DFT results

yttrium aluminum oxide (Y3AlO6) (space group Cm, no. 8), ε_biax = +2.4% in the (001) plane by PBE -> theoretical bandgap energy 3.79 eV
Mg-Pd compound Mg2Pd (space group P6222, no. 180) by PW91 -> theoretical bandgap energy 0.00 eV
copper aluminum titanium oxide (CuAlTi2O6) (space group R3, no. 146) by AM05 -> theoretical bandgap energy 1.05 eV
ordered Hg0.2Cd0.8Te (space group I-4, no. 82) by HSE06@PBE -> theoretical bandgap energy 1.03 eV [lab value: Hg0.2Cd0.8Te (alloy, F-43m): band gap = 1.05 eV (300 K, optical transmission)]
GeSi2N4 (space group P21/m, no. 11) by PBEsol -> theoretical bandgap energy 3.44 eV
corundum-type Rh2O3, ε_biax = +1% in the (0001) plane by HSE06 -> theoretical bandgap energy 2.38 eV [lab value: unstrained Rh2O3 (I, R-3c): band gap = 1.4 eV]
ordered Hf0.5Zr0.5 (space group P-6m2, no. 187), ε_biax = +2% in the (0001) plane by LDA -> theoretical bandgap energy 0.00 eV
ordered Ta0.5Nb0.5N (space group C2/m, no. 12) by PBEsol -> theoretical bandgap energy 0.00 eV
CuAu-type In0.5Ga0.5P by PBEsol -> theoretical bandgap energy 0.91 eV [lab value: In0.5Ga0.5P (alloy, F-43m): band gap = 1.9 eV (298 K, direct, disordered, lattice-matched to GaAs, spectroscopic ellipsometry)]
GaAlN2 (space group P3m1) by PBEsol0 -> theoretical bandgap energy 4.80 eV
ordered Sc0.5Al0.5N (space group P3m1, no. 156) by GW (G₀W₀@PBE) -> theoretical bandgap energy 4.39 eV
AgNO2 (space group Imm2, no. 44), ε = +2.4% along [100], all other strain components zero by GW (G₀W₀@PBE) -> theoretical bandgap energy 3.19 eV
ordered Cd0.5Zn0.5Te (space group P-4m2, no. 115) by B3LYP -> theoretical bandgap energy 2.09 eV
gallium nitride (GaN) (space group P63/mmc, no. 194), at a pressure of 1.5 GPa by HSE06 -> theoretical bandgap energy 2.54 eV [lab value: GaN (wurtzite, P63mc) at ambient pressure: band gap = 3.4 eV (at Γ)]
Pt3IrGe2Si2 (space group Pm, no. 6), ε_biax = +3% in the (001) plane by r2SCAN -> theoretical bandgap energy 0.00 eV
W2Mo2Ru3Rh (space group Pm), -3.6% uniaxial strain along [100] by PBEsol -> theoretical bandgap energy 0.00 eV